Simulation summary

When Al2TeS2 [I41md] is calculated with strained cells' stresses (r²SCAN+rVV10), the longitudinal elastic modulus (AMSET input) is 65 GPa.

We ran r²SCAN+U on Cs3Ni2F7 [I4/mmm] and found that its maximum local magnetic moment is 1.74 μ_B, its μ_0M is 0.00 T and its energy of the lowest non-ferromagnetic order relative to the ferromagnetic state is -42 meV per magnetic atom.

We ran r²SCAN+rVV10 on YAP (yttrium monoaluminate) and found that its shear modulus is 127 GPa and its Young modulus is 319 GPa.

We ran r2SCAN on HfCuGe2 [P4/nmm] and found that its net spin moment is 0.00 μB/atom.

We ran r2SCAN on the (100) face of PtPb2 [Fm-3m] and found that its specific surface energy is 0.66 J/m².

We ran r²SCAN+rVV10 with independent particles and HSE06's gap, where absorption reaches 1 per μm on Al2SbAs [I-42d] (remark: 0.81 eV above the gap) and found that its photon energy at α = 1 × 10⁴ cm⁻¹ is 2.64 eV.

When Mn2ScO5 [Cmcm] is calculated with r2SCAN, the mean atomic volume is 11.4 A^3/atom.

When the (001) face of Ag2HgGeTeS3 [P1] is calculated with r²SCAN+rVV10 (remark: may be polar), the specific surface energy is 0.45 J/m².

We ran r2SCAN on La2SnTe [C2/c] and found that its mass density is 6.13 g/cm³, its E_compound − E_competing phases is 4 meV per atom, its crystal binding energy relative to isolated atoms is 4.78 eV atom⁻¹ and its density of states at the Fermi level is 0.15 per eV per atom.

We ran r2SCAN on the (100) surface of Cd11In [I41/amd] (remark: perhaps lowered by a distortion) and found that its specific surface energy is 0.48 J/m².

When CsDyCdTe3 [Cmcm] is calculated with HSE06 (remark: 4f levels left out), the calculated VBM–CBM gap is 2.19 eV.

When Nb2Zn3Al [P63/mmc] (spin-orbit: if heavy) is calculated with r2SCAN, the ρ_ph(300 K) along the best-conducting direction (r2SCAN, SOC-corrected where applicable) is 13.98 μΩ cm, the r2SCAN electrical resistivity anisotropy ratio (max/min, including any SOC correction) is 2.58, the electrical resistivity due to phonon scattering at 77 K in the Ziman approximation, using r2SCAN with any correction for spin-orbit interaction is 2.81 μΩ cm, the d ln ρ_e-ph/dT at room temperature (r2SCAN, SOC-corrected where applicable) is 0.380 % per K, the Drude momentum relaxation time of electrons at room temperature in r2SCAN, with any spin-orbit coupling correction included is 18.3 fs and the unscreened free-carrier plasma energy (r2SCAN meta-GGA, any SOC correction included) is 3.36 eV.

When FeCo6 [R-3] is calculated with a learned potential, quasi-harmonic to first order, on a structure that the potential relaxed and DFT didn't, the thermal expansion coefficient along the c axis at room temperature from a machine-learned potential is 12.1 ×10⁻⁶ K⁻¹.

We ran r2SCAN on NiPdSn2 [P21/m] and found that its E_f is -0.32 eV atom⁻¹.

We ran r2SCAN on BaAg2SiS4 [I222] and found that its net spin moment is 0.00 μB/atom.

We ran AMSET without the carriers' screening of phonons (r²SCAN's bands fitted to HSE06's, with spin-orbit coupling) on Cu2InAlTe4 [I-4] and found that its hole mobility at 600 K (AMSET) is 69 cm² V⁻¹ s⁻¹, its (S²σ)_max for hole doping (AMSET, T = 600 K) is 24.0 μW/(cm K²), its S (AMSET, p = 10¹⁹ cm⁻³, T = 600 K) is 366 uV/K, its peak p-type ZT at 600 K with an assumed lattice thermal conductivity is 0.83, its second-best-axis μ_p at 600 K computed with AMSET is 66 cm² V⁻¹ s⁻¹ and its hole POP scattering rate at 600 K (undoped crystal) is 45.3 per ps.

When antiperovskite Ni3InN is calculated with r²SCAN+rVV10, the shear modulus is 75 GPa and the Young modulus is 201 GPa.

Measurements on LaAsTe (Pnma) find a volume of 28.05 Å³/atom (153 K, diffraction). When LaAsTe [Pnma] is calculated with rev-vdW-DF2, the mean atomic volume is 28.3 A^3/atom.

We ran G0W0@r²SCAN on Cr3Si-type Mo3Pt and found that its G0W0 electron lifetime at 2 eV is 7.0 fs, its G0W0 electron inelastic mean free path at 2 eV is 2.58 nm, its G0W0 electron inelastic mean free path at 5 eV is 1.0 nm, its hot-hole lifetime at 2 eV (G0W0) is 6.1 fs and its hole IMFP at 2 eV (G0W0) is 2.0 nm.

We ran r²SCAN+rVV10 on the (11-20) face of Hf5ZnSb3 [P63/mcm] and found that its specific surface energy is 1.77 J/m².

When Nd2HgO4 [C2/m] is calculated with r²SCAN+rVV10, the E_f is -2.82 eV atom⁻¹.

We ran r2SCAN on Ca2CdZnS4 [I-42m] and found that its mass density is 3.04 g/cm³, its E_compound − E_competing phases is 213 meV per atom and its crystal binding energy relative to isolated atoms is 3.77 eV atom⁻¹.

Experimentally, ThCoC2 (Amm2) has a band gap of 0 eV (a metal, no gap). When ThCoC2 [Amm2] is calculated with r2SCAN, the calculated VBM–CBM gap is 0.00 eV.

When Li2Pr2Ge3 [Cmcm] is calculated with r2SCAN, the mass density is 5.80 g/cm³, the E_compound − E_competing phases is -8 meV per atom and the density of states at the Fermi level is 0.16 per eV per atom.

When GdAgBi2 [P4/nmm] is calculated with r²SCAN+rVV10, the net spin moment is 0.00 μB/atom.

We ran HSE06 on Mg4VO5 [I4/m] and found that its calculated VBM–CBM gap is 3.25 eV.

We ran r2SCAN on the (0001) face of CaZn(CO3)2 [R-3] and found that its specific surface energy is 0.74 J/m².

When Mn3WO6 [R-3] is calculated with r²SCAN+U with independent particles and r²SCAN+U's gap, where absorption reaches 1 per μm (remark: by direct transitions alone, 0.24 eV above the indirect gap), the photon energy at α = 1 × 10⁴ cm⁻¹ is 2.10 eV.

When CuSbTe [Pmn21] is calculated with r2SCAN, the shear modulus is 21 GPa and the Young modulus is 56 GPa.

We ran r²SCAN, for the best-conducting or the mean polarisation on Li2PtIn [F-43m] (remark: above a zero of ε1 at 4.22 eV that is too damped to count) and found that its lowest plasmon energy (best-conducting or mean polarization) is 7.10 eV.

When Hg3TeS2 [Fdd2] is calculated with r²SCAN+rVV10 (remark: without spin-orbit coupling), the calculated VBM–CBM gap is 0.00 eV.

When SbNS2F6 [C2/m] is calculated with HSE06, the calculated VBM–CBM gap is 3.43 eV.